Computed values

According to r2SCAN meta-GGA, LaRu<sub>2</sub>AlInB (P4mm, tetragonal) has a volume of 18 Å³ per atom.

According to DFT (PBEsol), ZrF<sub>4</sub> (zirconium fluoride) (P2<sub>1</sub>/c, monoclinic) has a volume of 12 Å³ per atom. When ZrF4 (P42/m) is measured, the volume is 12.04 Å³/atom (293 K, diffraction).

At the PET-OMAD-S+D3(BJ) (machine-learned potential) level, Bi4S2TeSeCl4 (Cm) shows a volume of 27 Å³ per atom.

According to r2SCAN meta-GGA, A15 V<sub>3</sub>As (Pm-3n, cubic) has a volume of 13 Å³ per atom.

According to DFT (PBEsol), CsK<sub>3</sub>Na<sub>4</sub>Se<sub>2</sub>Te<sub>2</sub> (I4mm, tetragonal) has a volume of 32 Å³ per atom.

At the MACE-MPA-0 (machine-learned potential) level, Hf2TiAl3 (P63/mmc) shows a volume of 18 Å³ per atom.

According to r2SCAN meta-GGA, MoRu<sub>2</sub>Ni (Imm2, orthorhombic) has a volume of 13 Å³ per atom.

According to r²SCAN+D4, GaAlP<sub>2</sub> (R-3m, rhombohedral) has a volume of 21 Å³ per atom.

According to r²SCAN+rVV10, Ti<sub>2</sub>C (dititanium carbide) (P-3m1, trigonal) has a volume of 13 Å³ per atom.

At the HSE06 hybrid DFT level, Sc<sub>10</sub>FeRu (P-1, triclinic) shows a volume of 22 Å³ per atom.

At the rev-vdW-DF2 level, HfTiZr<sub>2</sub>Se<sub>2</sub>O<sub>10</sub> (Cm, monoclinic) shows a volume of 13 Å³ per atom.

According to r2SCAN meta-GGA, AgAuSn<sub>8</sub> (P2/c, monoclinic) has a volume of 26 Å³ per atom.

At the r2SCAN meta-GGA level, TiPtSO3 (Cm) shows a volume of 13 Å³ per atom.

At the r2SCAN meta-GGA level, A-type lanthanum(III) oxide shows a volume of 16 Å³ per atom. When La2O3 (Ia-3) is measured, the volume is 18.62 Å³/atom (diffraction).

According to DFT (PBEsol), Na2Ba6PN (P-3m1) has a volume of 46 Å³ per atom.

According to DFT (PBEsol), chalcopyrite ZnSiSb<sub>2</sub> has a volume of 27 Å³ per atom.

At the PET-OMAD-S (machine-learned potential) level, Ca<sub>3</sub>Zn<sub>2</sub>Ge<sub>4</sub> (C2/m, monoclinic) shows a volume of 21 Å³ per atom.

At the r2SCAN meta-GGA level, LaY<sub>2</sub>Lu<sub>3</sub>N<sub>6</sub> (C2/m, monoclinic) shows a volume of 15 Å³ per atom.

According to PET-MAD-S 1.6 (machine-learned potential), Y3Pd4Ga4 (Immm) has a volume of 19 Å³ per atom.

At the SevenNet-0 (machine-learned potential) level, Rh<sub>4</sub>PdAl<sub>5</sub> (P4/mmm, tetragonal) shows a volume of 14 Å³ per atom.

According to r2SCAN meta-GGA, Ga<sub>5</sub>AlN<sub>3</sub>As<sub>3</sub> (P31m, trigonal) has a volume of 17 Å³ per atom.

At the DFT (PBEsol) level, RhCoZnSn (F-43m, cubic) shows a volume of 14 Å³ per atom.

At the MACE-MPA-0 (machine-learned potential) level, Co<sub>5</sub>NiPt<sub>2</sub> (Amm2, orthorhombic) shows a volume of 12 Å³ per atom.

At the DFT (PBEsol) level, Cu<sub>4</sub>SnGeTe<sub>6</sub> (Cm, monoclinic) shows a volume of 27 Å³ per atom.